Simulation summary

| Formula | Space group | Case | experimental value | Theory | Calculated lowest direct bandgap [eV] |
|---|---|---|---|---|---|
| SiGe5N8 | Pm | +0.75% biaxial strain in the (001) plane | - | HSE06@PBE | 3.958 |
| alumina | R3̄ | - | Al2O3 (sapphire, R-3c): band gap 9.0 eV | r2SCAN meta-GGA | 6.800 |
| IrHf₂NbO₈ | Cmm2 | - | - | HSE06 hybrid DFT | 2.042 |
| CsCl-type thallium bromide | - | - | smallest direct gap 3.05 eV (optical) | PBE0 | 2.967 |